Within rev-vdW-DF2, the orthorhombic Zn$_{3}$SO$_{2}$(110) surface [Cmc2$_{1}$, orthorhombic] (film thickness 10.2 Å) is found to have an ionization energy of 6.54 eV.

The (100) surface of In2Ga3P5 [Imm2] (6.0 Å film) was studied in PBE0@PBE, where its ionization energy equals 6.11 eV.

the wurtzite MgO(11$\bar{2}$0) surface [P6$_{3}$mc, hexagonal] (film thickness 9.9 Å) was studied in DFT (PBEsol), where its ionization energy equals 5.64 eV. In experiments on MgO (Fm-3m), the ionisation energy is 9.1 eV (UPS).

the orthorhombic PtHfGe$_{2}$(100) surface [Pmn2$_{1}$, orthorhombic] (film thickness 3.8 Å) was studied in DFT (PBEsol), where its ionization energy equals 4.23 eV.

A (11-20) film of B2NP (about 7 Å thick (on the ordered crystal's own axes), with Sb for the outermost P) was studied in r2SCAN+D4, where its ionization energy equals 4.62 eV.

A two-dimensional (2D) nanosheet of Ga$_{2}$In$_{2}$Te$_{3}$Se was studied in DFT (r2SCAN) (remark: doubtful), where its ionization energy equals 5.55 eV.

Within HSE06@PBE, the (11-20) surface of GaAl2As2P [P3m1] (7.9 Å film) is found to have an ionization energy of 5.76 eV.

A N atom occupying a S lattice site in a sheet of WS$_{2}$ (substitution level 1/24) was studied in DFT (PBEsol), where its ionization energy equals 5.51 eV.

Within DFT (PBEsol), the (111) surface of diamond cubic Si [Fd-3m] (12.6 Å film, hydrogen-capped) is found to have an ionization energy of 4.73 eV.

Within DFT-LDA, a sheet of orthorhombic GeS [Pnma] (1 layer) is found to have an ionization energy of 5.38 eV. In experiments on GeS (orthorhombic layered, Pnma), the ionisation energy is 5.74 eV (XPS).

Within PBE+D3(BJ), a two-dimensional (2D) nanosheet of trigonal In$_{2}$SeS [P$\bar{3}$m1, trigonal] (2 monolayers) is found to have an ionization energy of 5.98 eV.

Within r2SCAN0, the zinc-blende AlP(110) surface (film thickness 11.6 Å) is found to have an ionization energy of 6.80 eV.

Within PBE+D3(BJ), a sheet of MgSn2O3 [Cmc21] (2 layers) is found to have an ionization energy of 4.89 eV.

Within DFT-LDA, the (001) surface of KFeCl3 [Pnma] (7.1 Å film) is found to have an ionization energy of 4.13 eV.

the zinc-blende SiGe(110) surface [F$\bar{4}$3m, cubic] (H-terminated 11.7 Å slab) was studied in DFT (PBEsol), where its ionization energy equals 4.45 eV.

Within r2SCAN+D3(BJ), the (11-20) surface of Ga3PAs2 [P3m1] (7.9 Å film) is found to have an ionization energy of 5.36 eV.

Within PBE+D3(BJ), a two-dimensional (2D) nanosheet of monoclinic AsPS$_{3}$ [P2$_{1}$/c, monoclinic] (1 ML) is found to have an ionization energy of 5.82 eV.

Within DFT (PBEsol), the rhombohedral Hg$_{2}$STe(11$\bar{2}$0) surface [R3m, rhombohedral] (film thickness 4.4 Å) is found to have an ionization energy of 5.27 eV.

Within DFT-LDA, a two-dimensional (2D) nanosheet of monoclinic Sn$_{2}$ZrS$_{3}$Se$_{3}$ [Cm, monoclinic] (2 monolayers) (remark: doubtful) is found to have an ionization energy of 5.98 eV.

Within DFT-LDA, a sheet of 2H-SnS2 [P-3m1] (1 layer) is found to have an ionization energy of 6.92 eV. When SnS2 (P-3m1) is measured, the ionisation energy is 6.54 eV.

the orthorhombic Ta$_{2}$O$_{5}$(010) surface [Cmmm, orthorhombic] (film thickness 13.0 Å) was studied in DFT (PBEsol), where its ionization energy equals 5.64 eV.

A two-dimensional (2D) nanosheet of monoclinic PtTiSe$_{2}$Te$_{2}$ [Cm, monoclinic] (1 ML) was studied in r2SCAN+D3(BJ) (remark: doubtful), where its ionization energy equals 4.91 eV.

the tetragonal BaO$_{2}$(110) surface [I4/mmm, tetragonal] (film thickness 16.0 Å) was studied in r2SCAN+D3(BJ), where its ionization energy equals 3.34 eV.

The (10-10) surface of wurtzite BP [P63mc] (13.8 Å film) was studied in PBE+D3(BJ), where its ionization energy equals 4.93 eV.